Computed values

At the DFT (LDA) level, LiBiO₂ (R3̄m) shows a lowest optical phonon at the zone centre (negative if imaginary) of -162.3 cm⁻¹. At the DFT-PBEsol level, SrZrNi4P4 (C2/m) (-1% biaxial strain in the (100) plane) shows a volume of 13 Å³/atom. At the DFT-PBE level, Mn4GaAlC4 (C2/m) (remark: not the ground state) shows a volume of 11 Å³/atom. According to DFT-PBE, MgFeCr4O8 (Imm2) (-0.75% uniaxial strain along [100]) has a longest distance from Fe to its first shell of neighbours of 1.982 Å and a mean transverse strain of 0.253 %. According to LDA (VWN), HfNbW₂O₈ (C2/m) has a theoretical band gap of 0.0 eV. At the SevenNet-l3i5 (machine-learned potential) level, CaCd₂ZnO₄ (P3m1) shows a bulk modulus of 94 GPa. According to PET-OMAD-S (machine-learned potential), rutile-type SiO₂ has a shear modulus (Hill average) of 203.4 GPa and a Young's modulus (Hill average) of 491.7 GPa. In the lab, SiO2 (P42/mnm) shows a shear modulus of 220 GPa (stishovite) and a Young's modulus of 536.2 GPa (stishovite). At the GFN1-xTB (tight binding) level, ordered Ge₀.₂₅Si₀.₇₅ (Pmn2₁) (remark: doubtful) shows a mean electron effective mass of 0.32 m_e. At the DFT-r2SCAN level, a 2D sheet of ordered W₀.₅Mo₀.₅O₃ (in-plane ε_xx = ε_yy = -1%) shows a theoretical band gap of 1.4 eV. According to DFT-PBE, hexagonal FeSe (P63/mmc) has a volume of 16 Å³/atom. In the lab, it shows a volume of 17.02 Å³/atom (diffraction). At the DFT-r2SCAN level, LiCrS2 (C2/m) (-0.8% biaxial strain in the (001) plane) shows a largest spin moment on one atom of 2.859 μB. Measurements on unstrained LiCrS2 (P-3m1) find an ordered moment of 2.26 μB (powder, for Cr, neutron diffraction). According to DFT-PBEsol, MnPd₂Ni (Pmm2) (applied [100]–[010] shear of +5.4%) has a density of states within about 0.2 eV of the Fermi level of 1.183 states/eV per atom, a mean Fermi velocity of 2.296 10⁵ m/s, a largest spin moment on one atom of 3.482 μB, an energy relative to the unstrained cell of 12.44 meV/atom and a shear stress of 5.563 GPa. According to DFT-PBEsol, CoNiSi (P63/mmc) (on the lattice of PdNiSi) has a mean distance to the nearest neighbour of 2.410 Å and a mean distance from the Co site to its 14 nearest neighbours of 2.661 Å. According to MACE-MPA-0 (machine-learned potential), Ag (Fm3̄m) has a bulk modulus of 83 GPa. In the lab, it shows a bulk modulus of 100.7 GPa (300 K). At the SevenNet-0 (machine-learned potential) level, AgNiSbCl (R3m) (remark: doubtful: it relaxed to a cell whose proportions differ from the given one's by over 8%) shows an elastic constant C11 of 37.51 GPa, an elastic constant C12 of 54.36 GPa, an elastic constant C13 of 42.21 GPa, an elastic constant C33 of 87.86 GPa and an elastic constant C44 of -11.29 GPa. At the DFT-PBEsol level, stannite-type Cu₂ZnGeS₄ shows a formation energy of -0.5 eV/atom.